When K2Cr3Cl2F6 [P2_1/c, No. 14] is calculated with r2SCAN+U, the largest atom-resolved magnetic moment is 3.09 Bohr magnetons, the μ_0M_s is 0.00 T and the E(lowest non-FM order) − E(FM) is -13 meV per magnetic atom.
We ran r2SCAN on Ba4Mn3O9 [Imm2, No. 44] and found that its largest atom-resolved magnetic moment is 4.03 Bohr magnetons, its μ_0M_s is 0.00 T and its E(lowest non-FM order) − E(FM) is -108 meV per magnetic atom.
When Cs2PtIrO4 [C2/m, No. 12] is calculated with r2SCAN (remark: the magnetic order is undecided), the largest atom-resolved magnetic moment is 0.21 Bohr magnetons, the μ_0M_s is 0.03 T, the Fermi-level spin polarization magnitude is 54 % and the E(lowest non-FM order) − E(FM) is 0.0 meV per magnetic atom.
We ran r2SCAN on LaEuAs [I4/mmm, No. 139] and found that its largest atom-resolved magnetic moment is 6.89 Bohr magnetons, its μ_0M_s is 1.01 T, its Fermi-level spin polarization magnitude is 24 % and its E(lowest non-FM order) − E(FM) is 4.9 meV per magnetic atom.
We ran r2SCAN on Na2Fe3O4N [P2_1, No. 4] and found that its largest atom-resolved magnetic moment is 3.46 Bohr magnetons, its μ_0M_s is 0.00 T and its E(lowest non-FM order) − E(FM) is -539.4 meV per magnetic atom.
We ran r2SCAN on SrCaV2O6 [Fm-3m] and found that its largest atom-resolved magnetic moment is 0.64 Bohr magnetons, its μ_0M_s is 0.00 T, its Fermi-level spin polarization magnitude is 0.0 % and its E(lowest non-FM order) − E(FM) is -7 meV per magnetic atom.
We ran r2SCAN+U on Y2MnSbO7 [Imma, No. 74] (remark: the magnetic order is undecided) and found that its largest atom-resolved magnetic moment is 3.42 Bohr magnetons, its μ_0M_s is 0.00 T and its E(lowest non-FM order) − E(FM) is -1 meV per magnetic atom.
We ran PBE on D019 Fe3Ga and found that its largest atom-resolved magnetic moment is 2.27 Bohr magnetons, its μ_0M_s is 1.59 T, its Fermi-level spin polarization magnitude is 50 % and its E(lowest non-FM order) − E(FM) is 66 meV per magnetic atom. As measured, Fe3Ga (Fm-3m) has an ordered moment of 1.5 μB (for Fe, 298 K, site A).
We ran r2SCAN on YMnNi4 [Cmmm, No. 65] and found that its largest atom-resolved magnetic moment is 3.50 Bohr magnetons, its μ_0M_s is 0.67 T, its Fermi-level spin polarization magnitude is 41 % and its E(lowest non-FM order) − E(FM) is 86 meV per magnetic atom.
We ran r2SCAN+U on Li6VCl8 [Fm-3m] and found that its largest atom-resolved magnetic moment is 2.49 Bohr magnetons, its μ_0M_s is 0.00 T and its E(lowest non-FM order) − E(FM) is -1 meV per magnetic atom.
When HfZrFe4 [F-43m, No. 216] is calculated with PBE, the largest atom-resolved magnetic moment is 1.89 Bohr magnetons, the μ_0M_s is 0.84 T, the Fermi-level spin polarization magnitude is 2 % and the E(lowest non-FM order) − E(FM) is 78 meV per magnetic atom.
When NaBiCu2O4 [Imm2, No. 44] is calculated with r2SCAN, the largest atom-resolved magnetic moment is 0.49 Bohr magnetons, the μ_0M_s is 0.00 T and the E(lowest non-FM order) − E(FM) is -66 meV per magnetic atom.
When Ni2NbO3F3 [Pmn2_1, No. 31] is calculated with r2SCAN+U, the largest atom-resolved magnetic moment is 1.72 Bohr magnetons, the μ_0M_s is 0.00 T and the E(lowest non-FM order) − E(FM) is -3 meV per magnetic atom.
When Dy2NiO4 [Pbam, No. 55] is calculated with r2SCAN+U (remark: 4f moments left out), the largest atom-resolved magnetic moment is 1.67 Bohr magnetons, the μ_0M_s is 0.00 T and the E(lowest non-FM order) − E(FM) is -1.4 meV per magnetic atom.
We ran PBE on Cr3RhS6 [P-1] and found that its largest atom-resolved magnetic moment is 2.53 Bohr magnetons, its μ_0M_s is 0.00 T and its E(lowest non-FM order) − E(FM) is -20 meV per magnetic atom.
We ran r2SCAN on LiNiFeO3 [P3m1] and found that its largest atom-resolved magnetic moment is 3.77 Bohr magnetons, its μ_0M_s is 0.00 T and its E(lowest non-FM order) − E(FM) is -74 meV per magnetic atom.
We ran PBE on TiFeSi [P-62m, No. 189] and found that its largest atom-resolved magnetic moment is 1.15 Bohr magnetons, its μ_0M_s is 0.11 T, its Fermi-level spin polarization magnitude is 51 % and its E(lowest non-FM order) − E(FM) is -16 meV per magnetic atom.
When Ca2Fe2RuO8 [C2, No. 5] is calculated with r2SCAN (remark: the magnetic order is undecided), the largest atom-resolved magnetic moment is 3.73 Bohr magnetons and the μ_0M_s is 0.15 T.
We ran r2SCAN on MnNiSi [P-62m, No. 189] (remark: the magnetic order is undecided) and found that its largest atom-resolved magnetic moment is 3.30 Bohr magnetons, its μ_0M_s is 1.05 T, its Fermi-level spin polarization magnitude is 16 % and its E(lowest non-FM order) − E(FM) is 2 meV per magnetic atom. As measured, MnNiSi (Pnma) has a net moment of 0.873 μB/atom.
We ran r2SCAN+U on Ca2CrReO6 [P21/c] and found that its largest atom-resolved magnetic moment is 2.29 Bohr magnetons, its μ_0M_s is 0.10 T, its Fermi-level spin polarization magnitude is 100 % and its E(lowest non-FM order) − E(FM) is -89 meV per magnetic atom.
When RhF4 [Fdd2, No. 43] is calculated with r2SCAN, the largest atom-resolved magnetic moment is 0.51 Bohr magnetons, the μ_0M_s is 0.19 T and the E(lowest non-FM order) − E(FM) is 1 meV per magnetic atom.
When GeV4O10 [P4_2/mnm, No. 136] is calculated with r2SCAN, the largest atom-resolved magnetic moment is 0.83 Bohr magnetons, the μ_0M_s is 0.00 T and the E(lowest non-FM order) − E(FM) is -7.5 meV per magnetic atom.
We ran r2SCAN on CuHgO2 [I41/a] and found that its largest atom-resolved magnetic moment is 0.59 Bohr magnetons, its μ_0M_s is 0.00 T and its E(lowest non-FM order) − E(FM) is -33.9 meV per magnetic atom.
When Rb5Co2F12 [P-1, No. 2] is calculated with r2SCAN+U (remark: the magnetic order is undecided), the largest atom-resolved magnetic moment is 3.14 Bohr magnetons, the μ_0M_s is 0.17 T and the E(lowest non-FM order) − E(FM) is 0.0 meV per magnetic atom.
When Gd2CBr [P6_3/mmc, No. 194] is calculated with r2SCAN+rVV10, the largest atom-resolved magnetic moment is 7.04 Bohr magnetons, the μ_0M_s is 2.02 T, the Fermi-level spin polarization magnitude is 29 % and the E(lowest non-FM order) − E(FM) is 11 meV per magnetic atom.
When cementite-type Co3C is calculated with r2SCAN, the largest atom-resolved magnetic moment is 1.38 Bohr magnetons, the μ_0M_s is 1.27 T, the Fermi-level spin polarization magnitude is 60 % and the E(lowest non-FM order) − E(FM) is 25 meV per magnetic atom.
We ran r2SCAN on Ba2IrO4 [I4/mmm] (remark: the magnetic order is undecided) and found that its largest atom-resolved magnetic moment is 0.40 Bohr magnetons, its μ_0M_s is 0.09 T, its Fermi-level spin polarization magnitude is 33 % and its E(lowest non-FM order) − E(FM) is 0.0 meV per magnetic atom. When Ba2IrO4 (I4/mmm) is measured, the ordered moment is 0.34 μB (for Ir, muon spin rotation).
When Sr2CoMnO6 [I4/mmm, No. 139] is calculated with r2SCAN, the largest atom-resolved magnetic moment is 2.93 Bohr magnetons, the μ_0M_s is 0.80 T, the Fermi-level spin polarization magnitude is 41 % and the E(lowest non-FM order) − E(FM) is 8 meV per magnetic atom.
We ran PBE on GdScSb [P4/nmm] and found that its largest atom-resolved magnetic moment is 7.09 Bohr magnetons, its μ_0M_s is 1.03 T, its Fermi-level spin polarization magnitude is 38 % and its E(lowest non-FM order) − E(FM) is 14 meV per magnetic atom.
When Co3Be2Si [Fd-3m, No. 227] is calculated with r2SCAN (remark: the magnetic order is undecided), the largest atom-resolved magnetic moment is 1.53 Bohr magnetons, the μ_0M_s is 0.83 T and the Fermi-level spin polarization magnitude is 25 %.
When U3Co9Ni2B4 [P6/mmm] is calculated with r2SCAN, the largest atom-resolved magnetic moment is 2.04 Bohr magnetons, the μ_0M_s is 0.03 T and the Fermi-level spin polarization magnitude is 51 %.
We ran r2SCAN+rVV10 on MgMnS2 [Imm2, No. 44] and found that its largest atom-resolved magnetic moment is 4.29 Bohr magnetons, its μ_0M_s is 0.00 T and its E(lowest non-FM order) − E(FM) is -120 meV per magnetic atom.